Calculated properties

- Ni2Pt2AlSi7 (Fmm2): MACE-MPA-0 (machine-learned potential) volume 15.0 Å³/atom
- InSc5Sb2Te4 (P1): SevenNet-l3i5 (machine-learned potential) volume 26.9 Å³/atom
- In2Au2Ca (I4/mmm): DFT-PBEsol volume 23.2 Å³/atom
- ZrHf4STe9 (Cm): r²SCAN+D3(BJ)-ATM volume 30.5 Å³/atom
- CuScLu2O6 (P-1): DFT-HSE06 volume 11.9 Å³/atom
- Mg2SiGeO6 (C2/m): DFT-r2SCAN volume 8.6 Å³/atom
- AuKTe2 (P4/mbm): DFT-PBEsol volume 32.6 Å³/atom
- AuV (P21/m): DFT-PBEsol volume 15.3 Å³/atom
- Cu7Pd2 (P-31m): DFT-PBEsol volume 12.2 Å³/atom
- CuRu2Sc3 (P4/mmm): DFT-PBEsol volume 16.2 Å³/atom
- Al3ScAs4S16 (I-4): DFT-r2SCAN volume 24.9 Å³/atom
- Cu3BiY2O6 (C2/m): DFT-PBEsol volume 15.6 Å³/atom
- Cd3ZnTeSe3 (Cm): Stillinger-Weber (force field) volume 27.9 Å³/atom
- Bi2PdY6 (P-62m): r²SCAN+D3(BJ)-ATM volume 28.2 Å³/atom
- Ba2Sb3AsP2 (P1): DFT-PBEsol volume 29.6 Å³/atom
- TaNaN2 (I-42d): DFT-HSE06 volume 15.7 Å³/atom
- Ni2Pd2AsP (P4mm): DFT-r2SCAN volume 13.5 Å³/atom
- Al4GaInP6 (P1): DFT-HSE06 volume 21.2 Å³/atom
- MgZn2S3 (Cmc21): DFT-PBEsol volume 20.3 Å³/atom
- BiKSe2 (R3m): DFT-HSE06 volume 30.8 Å³/atom; vs experiment: BiKSe2 (R-3m): volume 30.22 Å³/atom (298 K, diffraction)
- SnGeTe2S2 (C2): PET-MAD-S 1.6+D3(BJ) (machine-learned potential) volume 30.4 Å³/atom
- PbSnMnZr6 (P-6): DFT (LDA) volume 20.6 Å³/atom
- ZnAgSc2 (Pmma): DFT-r2SCAN volume 19.3 Å³/atom
- Ca2SnS4 (Pbam): DFT-r2SCAN volume 22.9 Å³/atom
- Ga3Co4Hf2 (C2/m): PET-OMat-S (machine-learned potential) volume 14.2 Å³/atom
- InCuAu2 (I4/mmm): PET-OMAD-S (machine-learned potential) volume 16.6 Å³/atom
- BaAs3 (P21/c): DFT-PBEsol volume 27.7 Å³/atom
- MoNa2Cl4F2 (C2/m): DFT-PBEsol volume 20.2 Å³/atom
- CuCo4Ti (F-43m): PET-OMat-S (machine-learned potential) volume 12.0 Å³/atom
- ScSrAs (P4/nmm): PET-OMat-S (machine-learned potential) volume 29.6 Å³/atom
- K2TeCl4I2 (I4/mmm): DFT-r2SCAN volume 34.5 Å³/atom
- AuCu4Co3Ru (Imm2): DFT-r2SCAN volume 12.4 Å³/atom